DFT results

Al3NPAs (space group Imm2) by PET-OMAD-S (machine-learned potential) (remark: without LO-TO splitting) → highest zone-center phonon frequency 501 cm⁻¹
GaAl2Sb3 (space group P3m1), +2.4% biaxial strain in the (10-10) plane by PBE+SOC → volume 31.1 Å³ per atom
TaAgCo$_2$ intermetallic (space group P4/mmm, tetragonal), on the lattice of TaRuCo2 by GGA-PBEsol → mean Fermi velocity 2.822 10⁵ m/s, largest spin moment on one atom 0.000 μB, Drude plasma energy (mean over directions) 2.712 eV, Drude plasma energy (in the basal plane) 2.613 eV, Drude plasma energy (along c) 2.899 eV, resistivity times mean free path, ρλ (mean over directions) 31.48 10⁻¹⁶ Ω m²
Sr2TiReO6 (space group Fm-3m) by MACE-MPA-0 (machine-learned potential) → bulk modulus 170 GPa
AuAg$_9$InSn intermetallic (space group P4mm, tetragonal), +2% uniaxial strain along [001] by r²SCAN → lattice constant a 4.178 Å, lattice constant c 12.53 Å, density 10.64 g/cm³, mean distance to the nearest neighbour 2.931 Å, shortest distance from Sn to its first shell of neighbours 2.955 Å, longest distance from Sn to its first shell of neighbours 3.003 Å
Cs2Nb2I3Br3 (space group Amm2) by SevenNet-l3i5 (machine-learned potential) (remark: without LO-TO splitting) → highest zone-center phonon frequency 282 cm⁻¹
CoNi$_4$Si$_{10}$ (cobalt nickel silicide) (space group R$\bar{3}$m, rhombohedral) by PET-OMat-S (machine-learned potential) → bulk modulus 145 GPa
Sn (space group Pm$\bar{3}$m, cubic) by PET-MAD-S 1.6 (machine-learned potential) → volume 28.6 Å³ per atom [experiment: Sn (I41/amd): volume 27.06 Å³/atom (298 K, diffraction)]
löllingite-type RuAs$_2$, +1.5% uniaxial strain along [010] by GGA-PBEsol → mean electron effective mass 0.75 electron masses
HfMoO$_5$ (hafnium molybdenum oxide) (space group Pm, monoclinic), -0.75% biaxial strain in the (001) plane by GGA-PBEsol → lattice constant a 3.882 Å, lattice constant b 3.735 Å, lattice constant c 6.475 Å, density 6.334 g/cm³, mean distance to the nearest neighbour 1.876 Å, shortest distance from O to its first shell of neighbours 1.762 Å
Sn$_3$NbS$_7$Se (space group P3m1, trigonal) by PBE+D3(BJ) → formation energy -0.45 eV per atom
ScCd intermetallic (space group Pm$\bar{3}$m, cubic), on the lattice of ScPt by SevenNet-l3i5 (machine-learned potential) → bulk modulus 171 GPa
YBe$_2$N$_2$Cl (space group P$\bar{6}$m2, hexagonal), -1.6% biaxial strain in the (0001) plane by DFT-LDA (remark: doubtful) → hole mass (harmonic mean over directions) 1.030 m_e
W$_3$Re intermetallic (space group Immm, orthorhombic) by EAM (force field) → lowest optical phonon at the zone centre (negative if imaginary) 116.9 cm⁻¹
ordered Ge$_{0.75}$Si$_{0.25}$ (space group P$\bar{3}$m1, trigonal), +1% biaxial strain in the (11-20) plane by Tersoff (force field) (remark: without LO-TO splitting) → highest zone-center phonon frequency 423 cm⁻¹
Ga$_5$BP$_6$ (space group P3m1, trigonal) by GGA-PBEsol → mean electron effective mass 0.24 electron masses